DFT results

- La3ZnN (Pnma): r2SCAN+rVV10 energy of formation -0.82 eV/atom
- Zn2As2O7 (zinc pyroarsenate) (C2/m): an optimally tuned hybrid with spin-orbit coupling computed band gap 5.31 eV
- Sn2O3 (ditin trioxide) (R-3): DFT-HSE06 net moment 0.00 μB/atom
- praseodymium cobalt boride (Pr5Co19B6) (P6/mmm): DFT-r2SCAN (remark: 4f moments left out; the magnetic order is undecided) largest atomic moment 1.94 μB, magnetisation 0.58 T, size of the spin polarisation at Fermi level 45 %; vs expt.: saturation moment per atom 0.79 μB (saturation magnetization)
- CaMoO4 (calcium molybdenum oxide) (C2/m): HSE06, of the electrons alone, at long wavelengths birefringence 0.020, refractive index 1.674; vs expt.: CaMoO4 (powellite, I41/a): size of the birefringence 0.011 (at 589 nm); CaMoO4 (powellite, tetragonal, I41/a): refractive index 1.974 (at 589 nm)
- titanium zinc nitride (Ti2ZnN) (Cmcm): DFT-r2SCAN shear modulus 111 GPa, Young's modulus 273 GPa
- manganese cobalt silicide (Mn3Co4Si) (R-3m): DFT-r2SCAN width of the hyperbolic range of photon energy 0.00 eV, chroma C* 8, lightness L* 75, redness a* -4, yellowness b* -7, least plasma energy over polarisations 2.45 eV
- lutetium scandium manganese silicide (LuSc3Mn4Si4) (Pm): r2SCAN+rVV10 density 5.30 g/cm³, energy above competing phases -4 meV/atom, cohesive energy 4.88 eV/atom, states at Fermi level 0.61 per eV per atom
- cadmium manganese telluride (Cd4MnTe5) (I-4), temperature: 300, grain: 50, mass of: Mn, mass: 112.4: Boltzmann equation in r2SCAN, with Mn's mass set to 112.4 (remark: without scattering by spins) lattice thermal conductivity along b at 300 K by the Boltzmann equation in r2SCAN, with one element's mass changed 5.38 W/(m K), lattice thermal conductivity along c at 300 K by the Boltzmann equation in r2SCAN, with one element's mass changed 5.02 W/(m K), mean lattice thermal conductivity in grains of 50 nm at 300 K by the Boltzmann equation in r2SCAN, with one element's mass changed 1.69 W/(m K)
- Li2SrSiO4 (P3121): DFT-r2SCAN bulk modulus 96 GPa
- gadolinium tin iodide (Gd2SnI2) (R-3m): DFT-HSE06 computed least direct gap 0.75 eV
- yttrium molybdenum oxide (YMoO3) (Pnma), (001) slab: r2SCAN+U surface energy 1.70 J/m2
- barium indium oxide (Ba2InO) (Cmcm): r2SCAN+rVV10 energy of formation -1.62 eV/atom
- NbNi5Cu2 intermetallic (I4/mmm), (116) slab, spin polarization neglected: DFT-r2SCAN surface energy 2.25 J/m2
- Mg2AsN3 (Cmc21): DFT-r2SCAN (remark: without LO-TO splitting) top optical phonon 838 cm-1
- MgGeN2 (I-42d): r2SCAN, static, by perturbation theory largest static d for like polarisations 4.37 pm/V, powder-averaged static d 3.198 pm/V
- Ga2SiTe (P-4m2): DFT-r2SCAN volume 25.7 Å³/atom
- Bi4Sb3Te (Pm): r2SCAN+rVV10 shear modulus 15 GPa, Young's modulus 39 GPa
- NSi3Ta5 (P6_3/mcm): DFT-r2SCAN root-mean-square Fermi velocity 4.84 10⁵ m/s, plasma frequency along a 3.27 eV, plasma frequency along b 3.27 eV, plasma frequency along c 4.59 eV
- palladium telluride (Pd13Te3) (Fd-3m): DFT-r2SCAN energy of formation -0.22 eV/atom
- YF3 (P-3c1): DFT-r2SCAN lattice thermal conductivity in its best direction at 300 K by the Boltzmann equation in r2SCAN 2.03 W/(m K)
- double perovskite ErNbO6Sr2: DFT-r2SCAN density 6.35 g/cm³, energy above competing phases -42 meV/atom
- La4Ir intermetallic (I4_1/amd): optB86b-vdW volume 33.4 Å³/atom
- Ca2NiSi (R3m): DFT-r2SCAN density 2.63 g/cm³, energy above competing phases 17 meV/atom, cohesive energy 3.84 eV/atom, states at Fermi level 0.60 per eV per atom
- GaHgSbTe (R3m): Boltzmann equation in r2SCAN+rVV10 (remark: without scattering by electrons) ratio of the best direction's lattice thermal conductivity to the worst's at 300 K by the Boltzmann equation in r2SCAN 1.80, lattice thermal conductivity in its worst direction at 300 K by the Boltzmann equation in r2SCAN 1.21 W/(m K), mean lattice thermal conductivity at 300 K by the Boltzmann equation in r2SCAN 1.85 W/(m K), mean lattice thermal conductivity in r2SCAN with dispersion forces at 300 K in grains of 20 nm 1.01 W/(m K)
- ordered GaTe0.25Se0.75 (Cm): r2SCAN+rVV10 net moment 0.00 μB/atom
- CsAu2In2 intermetallic (I4/mmm): DFT-r2SCAN bulk modulus 40 GPa
- B4Bi2Cu5O14 (P-1): r2SCAN+U energy of formation -1.69 eV/atom
- Ag2MnS4Si (I-4): DFT-r2SCAN computed band gap 2.16 eV
- ScZr2In intermetallic (P4/mmm): Meep, on r2SCAN+rVV10 wire-grid extinction ratio at 248 nm 21.4 dB, wire-grid transmittance at 248 nm 43 %
- Ca3RhGa3 intermetallic (Imm2), (001) slab: DFT-r2SCAN surface energy 0.48 J/m2
- Fe3Ir5 intermetallic (Cmmm): DFT-r2SCAN energy of formation -0.12 eV/atom